First-principles data

Q: What does rVV10 give for Sn2Ge2Se2TeS (Pm)?
A: The compression modulus is 28 GPa.

Q: What does PBE+D3(BJ) give for neutral interstitial indium (In_i) in In2AlAs3 (I-4m2) (30-atom supercell)?
A: The computed highest occupied to lowest unoccupied eigenvalue gap is 0.000 eV.

Q: What does r2SCAN meta-GGA give for the (100) face of Pb2SnSe3 (Immm) (4.3-Å-thick slab)?
A: The average nearest-neighbor distance ⟨dNN⟩ is 2.778 Å, the height difference between the highest and lowest nuclei in the film is 2.095 Å and the separation of the closest pair of atoms is 2.732 Å.

Q: What does r2SCAN meta-GGA give for rock-salt NaF?
A: The computed E_gap is 7.28 eV.
When it is measured, the band gap is 11.6 eV (NaCl structure).

Q: What does SCAN give for CsRbPdBr3Cl3 (C2)?
A: The computed E_gap is 0.87 eV.

Task: estimate the GGA-PBEsol result for RbYCdN2 (P222).
Answer: electron band mass 0.29 mₑ

Task: estimate the GGA-PBEsol result for a sulfur dopant on a bromine site (S_Br) in K4Br3Cl (Im-3m) (substituted fraction x = 1/12).
Answer: lattice parameter along the a axis 7.762 Å, average distance from the impurity site to the 8 nearest atoms 3.327 Å and change in cell volume per atom -0.687 %

Task: estimate the vdW-DF-C09 result for a two-dimensional structure of TaSSe (P63mc) (1-layer).
Answer: density of states N(E) averaged over approximately EF ± 0.2 eV 0.815 states/eV per atom

Task: estimate the GGA-PBEsol result for the (11-20) surface of Au2In3Sn (R3m) (7.0 Å film).
Answer: WF 4.30 eV

Q: What does GGA-PBE give for the (11-20) face of 2H-CuGaO2 (4.5-Å-thick slab)?
A: The average nearest-neighbor distance ⟨dNN⟩ is 1.852 Å, the height difference between the highest and lowest nuclei in the film is 3.109 Å and the separation of the closest pair of atoms is 1.832 Å.

Q: What does PBE+D3(BJ) give for a sheet of γ-GaSe (R3m) (2 layers)?
A: The EA is 3.95 eV.
When GaSe (phase not stated) is measured, the electron affinity is 3.35 eV.

Task: estimate the rSCAN result for HfTiO4 (I-4m2) (remark: doubtful: it includes the strain energy of another functional's geometry).
Answer: E_form -3.63 eV atom⁻¹
In the lab, HfTiO4 (orthorhombic alpha-PbO2 type, disordered, Pbcn) shows a formation enthalpy of -2034 kJ/mol, or -3.513 eV/atom (powder, 298 K, oxide-melt solution calorimetry with tabulated oxide enthalpies).